{"compound": "trigonal Mg3Mn3Se4Te2", "space_group": "P3m1", "system": "biaxially strained by +3% in the (0001) plane, cell otherwise fixed", "method": "PBEsol", "remark": "not the ground state", "largest spin moment on one atom [μB]": 4.416, "energy relative to the unstrained cell [meV/atom]": 14.55, "mean in-plane stress, positive in tension [GPa]": 2.724}
{"compound": "orthorhombic Ca2O3V", "space_group": "Immm", "system": "+0.8% uniaxial deformation along [010]", "method": "HISS", "largest spin moment on one atom [μB]": 2.461, "energy relative to the unstrained cell [meV/atom]": 0.626, "uniaxial stress, positive in tension [GPa]": 2.018}
{"compound": "rhombohedral CuCrSe2 (copper chromium diselenide)", "space_group": "R3m", "system": "at p = 5 GPa", "method": "r²SCAN", "largest spin moment on one atom [μB]": 2.999}
{"compound": "rhombohedral F6FrRh", "space_group": "R-3", "method": "HSE06", "largest spin moment on one atom [μB]": 1.201}
{"compound": "rhombohedral CoF6Sr", "space_group": "R-3m", "system": "+0.75% uniaxial deformation along [1-100]", "method": "HSE06", "remark": "doubtful: a missing or small moment may come from starting with too little spin, or none", "largest spin moment on one atom [μB]": 1.121}
{"compound": "monoclinic F3IMn2", "space_group": "Cm", "method": "rVV10", "remark": "not the ground state", "largest spin moment on one atom [μB]": 4.135}
{"compound": "rhombohedral Mo2S3Se3Ti", "space_group": "R3", "system": "in the unit cell of Zr2TiS3Se3", "method": "LDA", "largest spin moment on one atom [μB]": 0.000}
{"compound": "trigonal CoO6PbRu", "space_group": "P312", "system": "at p = 8 GPa", "method": "HSE06", "largest spin moment on one atom [μB]": 1.760}
{"compound": "monoclinic Br4VZn", "space_group": "C2/m", "system": "in the unit cell of VCdBr4", "method": "r2SCAN+D3(BJ)", "largest spin moment on one atom [μB]": 2.701}
{"compound": "ilmenite-type MnNiO3", "space_group": "R-3", "method": "HSE06", "largest spin moment on one atom [μB]": 2.699, "lab value": "ordered moment 2.2 μB (for Mn, neutron diffraction)"}
{"compound": "zircon-type dysprosium vanadate", "method": "r²SCAN", "largest spin moment on one atom [μB]": 4.919, "lab value": "ordered moment 9 μB (for Dy, 1.85 K)"}
{"compound": "monoclinic Ca5O6V", "space_group": "C2/m", "system": "+2% uniaxial deformation along [010]", "method": "r²SCAN", "remark": "not the ground state", "largest spin moment on one atom [μB]": 2.408, "energy relative to the unstrained cell [meV/atom]": 3.154, "uniaxial stress, positive in tension [GPa]": 3.862}
{"compound": "tetragonal BaMnSn", "space_group": "P4/nmm", "method": "r²SCAN", "largest spin moment on one atom [μB]": 4.393}
{"compound": "triclinic CuF6Sn", "space_group": "P-1", "system": "-4.5% uniaxial deformation along [010]", "method": "MN15", "largest spin moment on one atom [μB]": 0.855}
{"compound": "Ni2Ge3O8", "space_group": "C2/m", "method": "PBEsol+U", "largest spin moment on one atom [μB]": 1.814}
{"compound": "rhombohedral NiSiO3 (nickel metasilicate)", "space_group": "R3c", "method": "PBEsol+SOC", "largest spin moment on one atom [μB]": 1.521, "largest orbital moment on one atom, in size [μB]": 0.122}
{"compound": "rhombohedral F6NiZr", "space_group": "R-3", "method": "PBEsol", "largest spin moment on one atom [μB]": 1.712}
{"compound": "hexagonal Cl3RbV", "space_group": "P6_3/mmc", "method": "HSE03", "remark": "not the ground state; doubtful: it relaxed to a cell whose proportions differ from the given one's by over 8%", "largest spin moment on one atom [μB]": 2.637, "lab value": "ordered moment 2.3 μB (for V, extrapolated to 0 K)"}
{"compound": "Fe2Zn2OSe3", "space_group": "C222", "system": "on the lattice of Fe2Zn2OTe3", "method": "HISS", "remark": "doubtful: it relaxed to a cell whose proportions differ from the given one's by over 8%", "largest spin moment on one atom [μB]": 3.718}
{"compound": "tetragonal Na3O4U", "space_group": "I4/mmm", "method": "PBEsol", "largest spin moment on one atom [μB]": 0.776}
{"compound": "rhombohedral F6OsRb", "space_group": "R-3m", "method": "MGGAC", "largest spin moment on one atom [μB]": 2.262}
{"compound": "cubic FeMg3O4", "space_group": "Pm-3m", "method": "LDA", "remark": "not the ground state", "largest spin moment on one atom [μB]": 3.177}
{"compound": "defect chalcopyrite manganese gallium selenide", "system": "biaxially strained by -3.6% in the (001) plane, cell otherwise fixed", "method": "LDA", "largest spin moment on one atom [μB]": 3.886, "energy relative to the unstrained cell [meV/atom]": 19.08, "mean in-plane stress, positive in tension [GPa]": -3.926, "lab value": "unstrained MnGa2Se4 (I-4): ordered moment 4.8 μB (for Mn, neutron powder diffraction at 4.2 and 3 K)"}
{"compound": "hexagonal CsNdS2", "space_group": "P6_3/mmc", "method": "HSE06", "largest spin moment on one atom [μB]": 2.988}
{"compound": "trigonal MoNbSeTe3", "space_group": "P3m1", "method": "sX-LDA", "largest spin moment on one atom [μB]": 0.767}
{"compound": "cubic BaFeO6SrTa", "space_group": "F-43m", "method": "LDA+U", "remark": "not the ground state", "largest spin moment on one atom [μB]": 4.176}
{"compound": "trigonal Bi2CeLi3", "space_group": "P-3m1", "system": "(10-10) biaxial strain, ε = +1.5%", "method": "PBEsol", "largest spin moment on one atom [μB]": 0.963, "energy relative to the unstrained cell [meV/atom]": 2.586, "mean in-plane stress, positive in tension [GPa]": 1.170}
{"compound": "Na2MoOBr5", "space_group": "I4mm", "method": "HSE06", "remark": "not the ground state", "largest spin moment on one atom [μB]": 0.491}
{"compound": "rhombohedral CoFeO3", "space_group": "R3c", "method": "PBEsol", "remark": "doubtful", "largest spin moment on one atom [μB]": 2.970, "hole mass (harmonic mean over directions) [m_e]": 2.214}
{"compound": "rhombohedral F6NiW", "space_group": "R-3", "method": "WC", "largest spin moment on one atom [μB]": 1.398}
{"compound": "tetragonal AsCuNaO4", "space_group": "I-4", "method": "MGGAC", "largest spin moment on one atom [μB]": 0.748}
{"compound": "tetragonal Li3O4U", "space_group": "I4/mmm", "method": "PBEsol+U", "largest spin moment on one atom [μB]": 0.812}